Simulation summary

Sn2S3Se (space group C2/m) by HSE06+D3 -> mean atomic volume 24.6 Å^3/atom
tetragonal YPdSn₂ (space group P4/nmm, tetragonal) by LDA (VWN) -> D(E) averaged from about 0.2 eV below to about 0.2 eV above E_F 0.531 states/eV per atom
tetragonal LaPt₂As (space group I4̄2d, tetragonal) by HSE06 (remark: without LO-TO splitting) -> highest optical phonon frequency at Γ 312 cm^-1
L10 TiIr, -1.6% uniaxial strain parallel to [110] by PBEsol -> calculated band gap 0.00 eV; vs experiment: unstrained TiIr (phase not stated): band gap 0 eV (a metal, no gap)
rhombohedral HgIn₄As₄S (space group R3m, rhombohedral) by PBEsol -> ΔE_f -0.20 eV atom⁻¹
SnBr2 (space group Pnma) by revTPSS (remark: doubtful: it includes the strain energy of another functional's geometry) -> ΔE_f -0.88 eV atom⁻¹; vs experiment: formation enthalpy -260 kJ/mol (298 K)
Fe6PtPd (space group Fm-3m), +0.5% uniaxial strain along [001] by WC -> D(E) averaged from about 0.2 eV below to about 0.2 eV above E_F 1.053 states/eV per atom, degree of spin polarisation around E_F -67.02 %, largest single-site spin moment (m_max) 2.692 μB, E_strain 0.052 meV atom⁻¹, uniaxial tensile stress (negative in compression) 0.267 GPa
tetragonal CeAsSb (space group P4/nmm, tetragonal) by PBEsol -> B_0 79 GPa
monoclinic Co₃Ag₃Cu (space group Cm, monoclinic) by r2SCAN -> density 9.566 g/cm³, mean nearest-neighbor separation 2.532 Å, a-axis length 9.856 Å, unit-cell edge length b 2.730 Å, c-axis lattice parameter 7.287 Å, β (conventional cell) 93.28 °
orthorhombic CoPd₃ (space group Pmmn, orthorhombic) by r2SCAN -> magnetic moment 0.76 μB/atom; vs experiment: CoPd3 (phase not stated): saturation moment per atom 0.84 μB
tetragonal AgAlSe₂ (space group P4̄m2, tetragonal), +3% (001) biaxial strain, out-of-plane dimension fixed by HSEsol -> calculated E_g (direct) 1.496 eV, optical transition energy (median) 6.145 eV; vs experiment: unstrained AgAlSe2 (I-42d): band gap 2.55 eV
orthorhombic ScTaO₄ (space group P2₁2₁2, orthorhombic) by PBEsol -> total energy with respect to the P2/c-ordered phase 36.10 meV atom⁻¹
tetragonal In₂GaPBi₂ (space group I4̄m2, tetragonal) by PBEsol+D3(BJ) -> D(E) averaged from about 0.2 eV below to about 0.2 eV above E_F 0.091 states/eV per atom
orthorhombic NaCuZrTe₃ (space group Cmcm, orthorhombic) by r2SCAN -> mean atomic volume 27.2 Å^3/atom
hexagonal ScNiGa (space group P6̄2m, hexagonal), -1.5% uniaxial strain parallel to [11̄00] by r2SCAN -> uniaxial tensile stress (negative in compression) -1.814 GPa
orthorhombic Mg₂Cd₂SeTe₃ (space group Amm2, orthorhombic) by r2SCAN+rVV10 -> strong-absorption onset (α = 10 μm⁻¹) 2.959 eV, reflectance at 589 nm 21.43 %, n at 589 nm 2.713, absorption index k at 589 nm 0.162, n at 193 nm 2.056, absorption index k at 193 nm 2.083
MnVPt6Ni (space group Fmm2) by PET-OMat-S (machine-learned potential) -> lowest ω_opt(Γ) (< 0 if imaginary) 81.13 cm^-1
triclinic C₃H₃N₃S₃ (space group P1̄, triclinic) by HSE06+D3(BJ) -> calculated band gap 3.02 eV
orthorhombic Mg₃Y₂Co₂ (space group Cmmm, orthorhombic) by HSE06 -> mean atomic volume 21.3 Å^3/atom
tetragonal ThCuSbO (space group P4/nmm, tetragonal) by MACE-MPA-0 (machine-learned potential) -> arithmetic mean of the Voigt and Reuss shear moduli 28.66 GPa, E_Hill 78.71 GPa, second-order elastic constant C11 169.5 GPa, second-order elastic constant C12 80.76 GPa, second-order elastic constant C13 78.14 GPa, second-order elastic constant C33 128.7 GPa
Ta5Nb3Mn4In4 (space group I4mm), at 5 GPa by r2SCAN -> calculated band gap 0.00 eV
tetragonal Li₃SbS₄ (space group I4/mmm, tetragonal), at 6 GPa by HSE06 -> calculated band gap 0.00 eV
U3ReO12 (space group Im-3m), +0.75% biaxial strain in the (110) plane by r2SCAN (remark: doubtful: the cells may be in different spin or electronic states, so their differences needn't come from the stated change) -> D(E) averaged from about 0.4 eV below to about 0.4 eV above E_F 0.262 states/eV per atom, degree of spin polarisation around E_F 66.45 %, largest single-site spin moment (m_max) 0.443 μB, E_strain -2.237 meV atom⁻¹
3R β-CuCNS (space group R3m, rhombohedral) by SCAN -> mean atomic volume 16.8 Å^3/atom; vs experiment: CuCNS (Pbca): volume 16.53 Å³/atom (diffraction)